Mn2Co2SbAs [P-4m2] (1 + 1 superlattice) was studied in DFT (r2SCAN) (remark: doubtful: it includes the strain energy of another functional's geometry), where its formation enthalpy equals -0.22 eV per atom.
Si3GeSn2 [I-4m2] was studied in PET-OMAD-S (machine-learned potential), where its formation enthalpy equals 0.12 eV per atom.
When Mo3Si (Pm-3n) is measured, the formation enthalpy is -125 kJ/mol (give or take 0.016, at 298 K, by combustion calorimetry). A15 trimolybdenum silicide [Pm-3n] was studied in PET-OMat-S (machine-learned potential), where its formation enthalpy equals -0.33 eV per atom.
Within DFT (PBE), MnFeNi [I4mm] (remark: not the ground state; doubtful: the run may have ended in a false, metastable or unconverged electronic or spin state) is found to have a formation enthalpy of 0.07 eV per atom.